Calculated properties

r²SCAN predicts that Dy3TaO7 (C222_1) has a bulk modulus of 155 GPa.
r²SCAN predicts that LaPdCu (P-6m2) has a bulk modulus of 82 GPa.
r²SCAN predicts that DyCd4 (Imma) has a bulk modulus of 61 GPa.
r²SCAN gives CaB6O10 (P21/c) a bulk modulus of 70 GPa.
r2SCAN+rVV10 predicts that black phosphorus (P) has a bulk modulus of 35 GPa. Experiment gives P (Cmce) a bulk modulus of 29.8 GPa (A17 orthorhombic, 300 K, high-pressure powder XRD in diamond anvil cell).
r²SCAN gives Sm2PtO4 (Cmce) a bulk modulus of 161 GPa.
LDA gives Zn15BeO16 (Cm) a bulk modulus of 164 GPa.
r²SCAN predicts that K2Ca2Si2O7 (P-31m) has a bulk modulus of 102 GPa.
r2SCAN+D4 predicts that leiteite ZnAs2O4 has a bulk modulus of 37 GPa.
r²SCAN gives Ho2TeS2 (P-3m1) a bulk modulus of 68 GPa.
r²SCAN gives Ni8Ge (I4/mmm) a bulk modulus of 212 GPa.
r2SCAN+rVV10 gives Mg3PdCu (P2_13) a bulk modulus of 79 GPa.
r2SCAN+rVV10 predicts that antiperovskite La3AlN (Pm-3m) has a bulk modulus of 71 GPa.
r2SCAN+U predicts that MgTeO3 (Pnma) has a bulk modulus of 94 GPa.
r2SCAN+rVV10 predicts that Pb3SnTe4 (R-3m) has a bulk modulus of 45 GPa.
r²SCAN predicts that LiAg5Cd4 (P-1) has a bulk modulus of 78 GPa.
r²SCAN predicts that SrB4S7 (Pmn2_1) has a bulk modulus of 71 GPa.
r²SCAN predicts that LaY2Pt9 (R-3m) has a bulk modulus of 185 GPa.
r²SCAN predicts that YScSe3 (Pnma) has a bulk modulus of 67 GPa.
r²SCAN predicts that ZrFe3 (R-3m) has a bulk modulus of 152 GPa.
r²SCAN gives Ba3Ga2O6 (C2/c) a bulk modulus of 71 GPa.
r2SCAN+rVV10 gives Tm5IrSb2 (Pbam) a bulk modulus of 72 GPa.
r²SCAN gives Li4Pd3Ga (R3m) a bulk modulus of 72 GPa.
r2SCAN+rVV10 gives Tl2Ge2Se5 (C2/c) a bulk modulus of 21 GPa.
r²SCAN predicts that Dy2Pt9Ge3 (C2/c) has a bulk modulus of 186 GPa.
r²SCAN predicts that CrGe2 (P6222) has a bulk modulus of 66 GPa.
r2SCAN+rVV10 gives Na6GaAs3 (P2_1/c) a bulk modulus of 30 GPa.
r2SCAN+rVV10 predicts that Sc3Cu2Ga (P-3m1) has a bulk modulus of 95 GPa.
r²SCAN gives Ni6CuZn3 (P2_1/m) a bulk modulus of 181 GPa.
r²SCAN gives Zr10Al3Sb3 (Fmm2) a bulk modulus of 115 GPa.
GGA-PBEsol gives InSb2Se (P4/mmm) a bulk modulus of 61 GPa.
r2SCAN+rVV10 predicts that Na2PdF5 (C2/m) has a bulk modulus of 42 GPa.